crystal & functional & calculated direct band gap [eV] & experiment \\
\hline
NaCl-type cesium bromide & DFT-PBE & 4.311 & CsBr (Pm-3m): band gap 7.3 eV \\